1. rhombohedral F1 Fe2 P1 in #166, with the lattice vectors of Co2PF: DFT (PBEsol) density of states within about 0.2 eV of the Fermi level 1.114 states/eV per atom, mean Fermi velocity 2.152 10⁵ m/s, spin polarisation near the Fermi level -43.18 %, largest spin moment on one atom 0.861 μB
2. hexagonal Br3 I1 Mg2 in #187: PET-MAD-S 1.6 (machine-learned potential) elastic constant C11 30.22 GPa, elastic constant C12 31.02 GPa, elastic constant C13 10.71 GPa, elastic constant C33 102.3 GPa, elastic constant C44 14.20 GPa
3. wurtzite GaN in P63mc, +1.2% biaxial strain in the (11-20) plane: DFT (PBE) lowest optical phonon at the zone centre (negative if imaginary) 136.4 cm⁻¹, mean electronic relative permittivity 6.152, long-wavelength refractive index (mean over directions) 2.480 [experimental value: unstrained GaN (hexagonal, P63mc): refractive index 2.33 (at 1240 nm, at 1 eV); unstrained GaN (wurtzite, P63mc): electronic permittivity 5.35 (high-frequency)]
4. monoclinic copper germanium selenide in #9: DFT (PBEsol) volume 21 Å³/atom [experimental value: volume 21.48 Å³/atom (293 K, diffraction)]
5. orthorhombic Ca2 O6 Pb1 Ti1 in #38: SevenNet-l3i5 (machine-learned potential) volume 14 Å³/atom
6. monoclinic Li2 Nb1 O6 Ta1 in #5: r2SCAN meta-GGA (remark: doubtful: it includes the strain energy of another functional's geometry) formation energy -2.8 eV/atom
7. rock-salt CdTe in Fm-3m, on the lattice of HgTe: DFT (PBE) bulk modulus 44 GPa [experimental value: CdTe (6-coordinate, Fm-3m): bulk modulus 68.7 GPa (high-pressure phase)]
8. hexagonal Bi1 In1 Sr1 in #194: PET-OMAD-S (machine-learned potential) elastic constant C11 48.25 GPa, elastic constant C12 50.63 GPa, elastic constant C13 17.18 GPa, elastic constant C33 41.96 GPa, elastic constant C44 12.38 GPa